Formula	Symmetry	System	Theory	Remark	Result	experiment
orthorhombic SrCrMn₂F₈	Cmmm, #65	(100) slab, 3.5 Å film	HSE06 hybrid DFT	not the ground state	largest on-site spin moment 4.421 μB	-
InMnVF6	P312	(11-20) surface, 11.0 Å film	r2SCAN meta-GGA	-	magnetic moment per atom 0.78 μB per atom	-
cubic WMn₄Al	F4̄3m, #216	Fe_Mn, 1 in 16	r2SCAN meta-GGA	-	density of states N(E) averaged over approximately E_F ± 0.4 eV 0.741 states/eV per atom; DOS spin polarization near E_F 45.93 %; largest on-site spin moment 1.841 μB	-
montroydite (HgO)	Pnma, #62	Bi_Hg, 1 in 16	r2SCAN+D3(BJ)	doubtful	energy of substitution -0.51 eV	-
monoclinic WSSe	Pm, #6	ultrathin sheet, 2 layers	HSE06+D3(BJ)	doubtful	ionization potential 5.52 eV	-
15R-SiC	-	Ag_Si (site 2 of 5), 1 in 20	DFT-LDA	doubtful: the moment doesn't fit the electron count, so bands are partly filled on this k-mesh	total spin moment m_s of the cell 0.867 μB; largest on-site spin moment 0.144 μB	-
Mg3Cd2Zn2O7	Cm	Cu substituting for Mg (site 3 of 3), 1 in 9	HSE06 hybrid DFT	-	calculated largest energy gap near the Fermi level 2.283 eV; calculated energy of the lowest unoccupied state relative to the highest occupied state 2.283 eV; total spin moment m_s of the cell 1 μB; largest on-site spin moment 0.762 μB	-
monoclinic Ba₂EuCu₆Al₃	C2/m, #12	-	PET-OMat-S (machine-learned potential)	-	E_f -0.21 eV per atom	-
orthorhombic W₂TiVO₈	Pmm2, #25	-	r2SCAN meta-GGA	-	lattice constant a 3.922 Å; lattice constant b 6.082 Å; lattice parameter c 9.026 Å	-
rhombohedral Ta₂AlC	R3m, #160	(112̄0) slab, 9.2 Å film	MS-B86bl	doubtful: it includes the strain energy of another functional's geometry	surface formation energy 2.89 J/m^2	-
tetragonal Mg₄CuO₅	I4/mmm, #139	Ag_Cu, 1 in 5	MACE-MPA-0 (machine-learned potential)	-	energy of substitution 1.12 eV	-
K2OsO2Cl4	I4/mmm	-	r2SCAN meta-GGA	-	mean atomic volume 23.7 Å3/atom	volume 23.76 Å³/atom (diffraction)
orthorhombic Ag₃Pd₃InSb	Imm2, #44	-	optB86b-vdW	-	density of states N(E) averaged over approximately E_F ± 0.4 eV 0.392 states/eV per atom	-
orthorhombic Zr₂Sc₄CoBi₂	Amm2, #38	-	EV93	-	density of states N(E) averaged over approximately E_F ± 0.4 eV 0.974 states/eV per atom	-
monoclinic Ca₂Pd₂TeSeO₁₂	C2, #5	-	HSE06 hybrid DFT	-	calculated density 5.126 g/cm3; nearest-neighbor distance averaged over all atoms 1.923 Å; lattice constant a 11.32 Å; lattice constant b 8.758 Å; lattice parameter c 5.046 Å; conventional unit-cell parameter β 116.4 deg	-
HgTe	P42/mnm	-	WC	-	mean atomic volume 36.9 Å3/atom	HgTe (F-43m): volume 33.50 Å³/atom (diffraction)